r2SCAN+D3 run on CrF2 in P21/c (remark: D3 may have made this false) finished: magnetic moment = 1.33 μ_B/atom
optB86b-vdW run on CsGdHgSe3 in Cmcm finished: cell volume per atom = 31.2 Å³ per atom; vs measured: volume = 31.44 Å³/atom (153 K, diffraction)
BLYP run on scheelite YLF finished: cell volume per atom = 12.6 Å³ per atom; vs measured: volume = 11.93 Å³/atom (diffraction)
PBE+U run on BaMn2Sb2 in I4/mmm finished: spin magnetic moment μ_S on the manganese atom = 4.49 μ_B; vs measured: ordered moment = 3.83 μB (for Mn, at 6 K, by neutron diffraction, on a single crystal)
TASK run on rhombohedral bismuth triiodide in R-3, geometry: r2SCAN-rVV10 finished: calculated lowest direct bandgap = 3.38 eV; vs measured: smallest direct gap = 1.96 eV (single crystal, spectroscopic ellipsometry)
rVV10 run on benitoite (BaTiSi3O9) finished: cell volume per atom = 13.7 Å³ per atom; vs measured: volume = 13.31 Å³/atom (diffraction)
optB86b-vdW run on chromium(III) oxychloride in Pmmn finished: unit-cell parameter a = 3.162 Å, b-axis length = 3.858 Å, c lattice constant = 7.736 Å; vs measured: a = 3.179 Å (on the paper's own axes)
BEEF-vdW run on alpha-aluminum finished: longitudinal elastic wave velocity = 6.83 km s⁻¹, transverse sound velocity = 3.51 km s⁻¹, Debye temperature = 461 K; vs measured: longitudinal speed of sound = 6.4 km/s (plate (bulk) velocity), transverse speed of sound = 3.04 km/s (approximate), Debye temperature = 398 K (calorimetric, fitted to heat capacity curve)
optB88-vdW run on Mn2ZnAs2 in P-3m1 finished: cell volume per atom = 18.0 Å³ per atom; vs measured: volume = 19.13 Å³/atom (diffraction)
HSE06 run on heazlewoodite (nickel subsulfide) finished: spin magnetic moment μ_S on the nickel atom = 0.00 μ_B
HSE06+D3 run on rock-salt CaSe in Fm-3m finished: compression modulus = 57 GPa; vs measured: bulk modulus = 52 GPa (298 K, isothermal)
LAK run on skutterudite rhodium triantimonide finished: unit-cell parameter a = 9.498 Å; vs measured: a = 9.23 Å (CoAs3 type)
r2SCANh run on Cs2W3O9(TeO3) in P63 finished: elastic tensor component C33 = 50.1 GPa, elastic tensor component C44 = 19.4 GPa, elastic tensor component C66 = 45.2 GPa
r²SCAN run on rocksalt lithium chloride finished: compression modulus = 36 GPa; vs measured: bulk modulus = 32.4 GPa
r2SCAN, corrected for spin-orbit coupling run on tetragonal lead tungstate finished: ΔH_f = -2.01 eV atom⁻¹; vs measured: formation enthalpy = -1121.3 kJ/mol (tetragonal, 298 K)
revPBE+D3 run on chalcopyrite ZnSiP2 in I-42d (remark: of the electrons alone, at long wavelengths) finished: refractive index = 3.21, birefringence Δn = 0.0126; vs measured: refractive index = 3.31 (at 600 nm, in the basal plane, 300 K), size of the birefringence = 0.0065 (at 2066 nm, 77 K)
LAK run on 1T-titanium diselenide in P-3m1 finished: compression modulus = 31 GPa
MS2 run on magnesium plumbide in Fm-3m finished: shear modulus (isotropic average) = 25.3 GPa, E (polycrystalline average) = 62.5 GPa, ν_iso = 0.238, elastic tensor component C11 = 68.3 GPa, elastic tensor component C12 = 25.4 GPa, elastic tensor component C13 = 25.4 GPa; vs measured: shear modulus = 28.3 GPa, Young's modulus = 68.2 GPa, Poisson's ratio = 0.21, C11 = 71.7 GPa, C12 = 22.1 GPa
BEEF-vdW run on cubic BaZrO3 in Pm-3m finished: shear modulus (isotropic average) = 92.4 GPa, E (polycrystalline average) = 229 GPa, ν_iso = 0.239, elastic tensor component C11 = 284 GPa, elastic tensor component C12 = 77.8 GPa, elastic tensor component C13 = 77.8 GPa; vs measured: shear modulus = 97.2 GPa (polycrystal, 96% dense, 298 K), Young's modulus = 240.5 GPa (polycrystal, 96% dense, 298 K), Poisson's ratio = 0.31
HSEsol run on cubic calcium fluoride finished: cell volume per atom = 13.1 Å³ per atom; vs measured: volume = 13.50 Å³/atom (100 K, diffraction)
optB86b-vdW run on AlB2-type titanium diboride in P6/mmm finished: compression modulus = 257 GPa; vs measured: bulk modulus = 250 GPa (single crystal, 300 K, rectangular parallelepiped resonance)
HSEsol run on Ba2HgS5 in Pnma finished: calculated energy gap = 2.67 eV
HSEsol run on Tl3AsS4 in Pnma finished: ΔH_f = -0.32 eV atom⁻¹
vdW-DF2 run on WCl4 in C2/m finished: cell volume per atom = 25.2 Å³ per atom
optB88-vdW, Reuss's bound, as under hydrostatic pressure run on PdCrO2 in R-3m finished: compression modulus = 160 GPa
revPBE+D3 run on marcasite-type iron diselenide finished: magnetic moment = 0.00 μ_B/atom
HSEsol run on L21 Cu2NiSn finished: magnetic moment = 0.00 μ_B/atom
r²SCAN run on AlI3 in P21/c finished: cell volume per atom = 45.2 Å³ per atom; vs measured: volume = 41.17 Å³/atom (diffraction)
r2SCAN+D3 run on ThSi2-type barium digermanide finished: unit-cell parameter a = 4.759 Å, c lattice constant = 14.650 Å; vs measured: a = 4.769, c = 14.737 Å
r2SCAN0 run on Cs2SO4 in Pnma finished: frequency of the highest optical mode at Γ with LO–TO splitting = 1207 1/cm
vdW-DF3-opt2 run on K4Nb2S11 in Pca21 finished: unit-cell parameter a = 13.066 Å, b-axis length = 7.385 Å, c lattice constant = 17.756 Å; vs measured: a = 13.107, b = 7.471, c = 17.966 Å (293 K, diffraction, on the paper's own axes)
r²SCAN run on Ba3Tb2P4S16 in Pbcn finished: unit-cell parameter a = 19.290 Å, b-axis length = 10.357 Å; vs measured: a = 19.113, b = 10.261, c = 12.616 Å (293 K, diffraction, on the paper's own axes)